Simulation summary

SSiTi (P4/nmm) by r2SCAN -> computed band gap 0.00 eV
LaO6TeTi (P-31c) by HSE06 -> computed band gap 0.59 eV
Cs2O6Pu3 (C2/m) by HSE06 -> computed band gap 0.18 eV
Ca2AgIrO6 (P1) by HSE06 -> computed band gap 1.39 eV
PbS3Sr2 (Immm) by HSE06 -> computed band gap 2.87 eV
Cr2Li2O7Pa (Cm) by HSE06 -> computed band gap 1.64 eV
GeORhU (P4/nmm) by HSE06 -> computed band gap 0.00 eV
DySe4TbTl2 (P2/m) by HSE06 (remark: 4f levels left out) -> computed band gap 1.72 eV
Ce5Ge3C (Pm) by r2SCAN -> computed band gap 0.00 eV
IrSiSr2 (Amm2) by r2SCAN -> computed band gap 0.00 eV
Li6MnBr8 (Fm-3m) by HSE06 -> computed band gap 5.00 eV
SSe2SiY4 (P2/m) by HSE06 -> computed band gap 0.00 eV
Li2GeF6 (P42/mnm) by HSE06 -> computed band gap 8.81 eV
Cl4Cs2I2V (Immm) by HSE06 -> computed band gap 1.34 eV
K4OI2 (I4/mmm) by r²SCAN+rVV10 -> computed band gap 1.74 eV
TiCuSn4 (P4/mcc) by r2SCAN -> computed band gap 0.00 eV
Pb(HF2)F3 (C2/c) by HSE06 -> computed band gap 4.33 eV
CaEu(CN2)Br2 (Cm) by HSE06 -> computed band gap 3.28 eV
C8H16Br4S4Sn (Cmcm) by HSE06 -> computed band gap 2.37 eV
SrCe3S6 (P21/m) by HSE06 -> computed band gap 0.08 eV
CrPd6Ta (P4/mmm) by r2SCAN -> computed band gap 0.00 eV
Li8PdO6 (R-3) by HSE06 -> computed band gap 3.52 eV
SnI4 (P-43m) by HSE06 -> computed band gap 1.68 eV [observed: SnI4 (Pa-3): optical gap 2.6 eV (film, UV-vis absorption)]
Hg4In3Li4 (P2/m) by r2SCAN -> computed band gap 0.00 eV
AuCl2Rb (P6_3/mmc) by HSE06 -> computed band gap 4.99 eV
Bi3NbO9Ti (P2_1) by HSE06 -> computed band gap 3.92 eV [observed: Bi3NbO9Ti (Cmc21): band gap 3.1 eV]
Na2LiLaCl6 (R3) by HSE06 -> computed band gap 6.58 eV
Cd2F9MgTl3 (P-3m1) by HSE06 -> computed band gap 5.23 eV
F7K2TlZn2 (I4/mmm) by HSE06 -> computed band gap 5.52 eV
C2H4CuN8O2 (P-1) by HSE06 -> computed band gap 4.15 eV
SrPdSn6 (Amm2) by r2SCAN -> computed band gap 0.00 eV
B4Fe3Li4MnO12 (P1) by r²SCAN+U -> computed band gap 2.99 eV